First-principles data

We ran GGA-PBEsol on C14 ZrOs2 and found that its DOS near EF (about ±0.4 eV) is 0.892 states/eV per atom.
We ran PET-OMat-S (machine-learned potential) on Ca2I3Br (#12) and found that its incompressibility is 15 GPa.
When K (Fm-3m) is calculated with PET-OMat-S (machine-learned potential), the atomic volume is 73.6 Å^3/atom. Experimentally, K (Im-3m) has a volume of 72.23 Å³/atom (78 K, diffraction).
When MnFePdPt5 (#38) is calculated with MACE-MPA-0 (machine-learned potential), the E_f is -0.28 eV atom⁻¹.